rhombohedral GaAlAsSb (R3m)
functional: DFT-PBE
unit-cell parameter a: 4.224 Å
lattice constant c: 20.76 Å
theoretical density: 4.557 g/cm3
average nearest-neighbor distance: 2.543 Å

tetragonal Pb$_2$TiSnO$_6$ (P4mm), uniaxial strain ∥ [001]: -3.6%, transverse dimensions constant
functional: DFT (LDA)
average nearest-neighbor distance: 2.030 Å
minimum distance from Ti to its nearest neighbors: 1.784 Å
longest Ti bond length in the first coordination shell: 1.936 Å

orthorhombic SnAl$_2$ (Pnnm)
functional: DFT (r2SCAN)
N(E) within ~0.2 eV of E$_F$: 0.437 states/eV per atom

monoclinic Ge$_3$Si$_3$N$_8$ (C2), (010)-plane biaxial strain: +1.2%
functional: DFT-PBE
longest Ge bond length in the first coordination shell: 1.892 Å
out-of-plane strain normal to (010): -1.233 %

cubic SnSi$_3$Ge$_4$ (P-43m), (001)-plane biaxial strain: -1%
functional: DFT-PBE
min. optical phonon freq. at Γ (imag. as negative): 69.71 cm^-1

CuNbO3 (R-3c), -3% uniaxial strain along [11-20]
functional: DFT-PBEsol
calculated E$_{gap}$: 0.19 eV
lab value: unstrained CuNbO3 (C2/m): band gap = 2.0 eV

orthorhombic WV$_3$O$_8$ (Pmmm)
functional: rSCAN
calculated E$_{gap}$: 0.00 eV

orthorhombic Sn$_2$SiGeO$_8$ (Immm), (001)-plane biaxial strain: +2%
functional: MACE-MPA-0 (machine-learned potential)
E$_{strain}$: 15.13 meV/atom
average in-plane stress (tensile positive): 10.88 GPa

Ta3Zr2N5 (R-3m)
functional: DFT-PBE
ΔE$_f$: -1.24 eV atom⁻¹

trigonal Pd$_4$Au$_3$Ag$_2$In$_3$ (P-3m1), at p = 3 GPa
functional: DFT (r2SCAN)
N(E) within ~0.4 eV of E$_F$: 0.315 states/eV per atom

Sn$_4$Se$_4$TeS$_3$, two-dimensional crystal
functional: hybrid DFT (HSE06)
calculated E$_{gap}$: 1.36 eV

orthorhombic CuGaAsCl (I2$_1$2$_1$2$_1$)
functional: PET-OMat-S (machine-learned potential)
ΔE$_f$: -0.32 eV atom⁻¹

calcite-type NaNO$_3$, (0001)-plane biaxial strain: -1%
functional: DFT-PBE
unit-cell parameter a: 5.111 Å
lattice constant c: 17.23 Å
theoretical density: 2.172 g/cm3
average nearest-neighbor distance: 1.500 Å
minimum distance from N to its nearest neighbors: 1.267 Å
longest N bond length in the first coordination shell: 1.267 Å
lab value: unstrained NaNO3 (soda niter (calcite type), R-3c): a = 5.07, c = 16.829 Å (298 K, X-ray diffraction); unstrained NaNO3 (soda niter, R-3c): density = 2.261 g/cm³ (from X-ray cell)

L11 PtPd, (0001)-plane biaxial strain: -2%
functional: DFT-PBEsol
N(E) within ~0.2 eV of E$_F$: 1.750 states/eV per atom
average Fermi velocity: 3.605 10⁵ m/s
E$_{strain}$: 14.62 meV/atom
average in-plane stress (tensile positive): -8.482 GPa

TiTaNb2 (Pmmm)
functional: DFT-PBE
cell volume per atom: 17.9 Å^3/atom

trigonal In$_3$As$_2$Sb (P3m1)
functional: DFT-PBE
cell volume per atom: 31.9 Å^3/atom

PbZnSSe (R3m), on the lattice of CdZnSSe
functional: HSE06@PBE
calculated E$_{gap}$: 0.58 eV

rhombohedral KTiPI (R3m)
functional: DFT-PBE
N(E) within ~0.2 eV of E$_F$: 0.551 states/eV per atom
average Fermi velocity: 1.065 10⁵ m/s
spin polarisation near the Fermi level: 96.05 %
maximum spin magnetic moment on a single atom: 0.764 μ_B

hexagonal Y$_2$Mn$_2$N$_3$Cl$_3$ (P-6m2)
functional: PBE+U
N(E) within ~0.2 eV of E$_F$: 0.189 states/eV per atom
maximum spin magnetic moment on a single atom: 4.463 μ_B

tetragonal LiCuH$_2$ (P4/mmm)
functional: MACE-MPA-0 (machine-learned potential)
cell volume per atom: 8.3 Å^3/atom

tetragonal In$_2$AlP$_3$ (I-4m2)
functional: PET-OMat-S (machine-learned potential)
stiffness matrix element C44: 47.46 GPa
Hill-averaged Poisson ratio: 0.269
Vickers hardness H$_V$ from an empirical formula: 5.457 GPa
longitudinal sound velocity v$_l$ (polycrystalline): 5.365 km/s
transverse elastic wave velocity in the polycrystal: 3.017 km/s
Debye temperature from elastic constants: 344.7 K

InN (F-43m), +2% uniaxial strain along [111], other dimensions held
functional: DFT-PBE
average nearest-neighbor distance: 2.193 Å
minimum distance from In to its nearest neighbors: 2.193 Å
longest In bond length in the first coordination shell: 2.206 Å

zircon-type ScPO$_4$, biaxially strained by +2% in the (001) plane, cell otherwise fixed
functional: DFT-PBE
ε(0): 13.5

monoclinic Ti$_2$MoGeSi$_5$ (Cm)
functional: DFT-PBE
ΔE$_f$: -0.35 eV atom⁻¹